Simulation summary

[r2SCAN+rVV10] B2SeS2 (C2): formation enthalpy = -0.36 eV atom⁻¹
[r²SCAN] MgAl2S4 (Pna21): formation enthalpy = -1.39 eV atom⁻¹
[r²SCAN] Hf27Si5 (P21/m), no spin: formation enthalpy = -0.27 eV atom⁻¹
[r²SCAN] ZnO (P63/mmc): formation enthalpy = -1.36 eV atom⁻¹ [observed: ZnO (P63mc): formation enthalpy -350.6 kJ/mol (298 K, Kubaschewski thermochemical tables)]
[r²SCAN] MnFe3Si4 (R3): formation enthalpy = -0.28 eV atom⁻¹
[r2SCAN+U] Ag2Fe2ZrO5 (P1): formation enthalpy = -1.76 eV atom⁻¹
[r2SCAN+rVV10] MgGe2Se5 (C2221): formation enthalpy = -0.58 eV atom⁻¹
[r2SCAN+rVV10] LuAg3Br6 (C2/c): formation enthalpy = -1.05 eV atom⁻¹
[r²SCAN] MgWN2 (R3m): formation enthalpy = -1.04 eV atom⁻¹
[r²SCAN] HgSn2 (P6/mmm), no spin: formation enthalpy = 0.11 eV atom⁻¹
[r2SCAN+rVV10] RuWO5 (Pnna): formation enthalpy = -1.75 eV atom⁻¹
[r²SCAN] Nb2MoSi2 (P4/mbm): formation enthalpy = -0.59 eV atom⁻¹
[r²SCAN] Fe2RuPd (Fm-3m): formation enthalpy = -0.03 eV atom⁻¹
[r²SCAN] InZrN (P4/nmm): formation enthalpy = -1.12 eV atom⁻¹
[r2SCAN+U] Mg6Ti2O9 (C2/m): formation enthalpy = -3.03 eV atom⁻¹
[r²SCAN] Ag3RhHfO5 (Cmcm): formation enthalpy = -1.31 eV atom⁻¹
[r²SCAN] La2PNSe4 (P21/c): formation enthalpy = -1.46 eV atom⁻¹
[r²SCAN] Ca4SnO5 (P21/c): formation enthalpy = -2.81 eV atom⁻¹
[r2SCAN+rVV10] LiCaB3As (I4/mmm): formation enthalpy = -0.69 eV atom⁻¹
[r²SCAN] NaSmUO5 (P21/c): formation enthalpy = -3.24 eV atom⁻¹
[r2SCAN+rVV10] Ru2Pd3Sb5 (P63/mmc), no spin: formation enthalpy = -0.30 eV atom⁻¹
[r²SCAN] MgNb3Fe2Co2Al16 (P4/mmm): formation enthalpy = -0.33 eV atom⁻¹
[r²SCAN] CaIr2O5 (Pnnm): formation enthalpy = -1.50 eV atom⁻¹
[r²SCAN] ZnGeSiO5 (R3): formation enthalpy = -2.14 eV atom⁻¹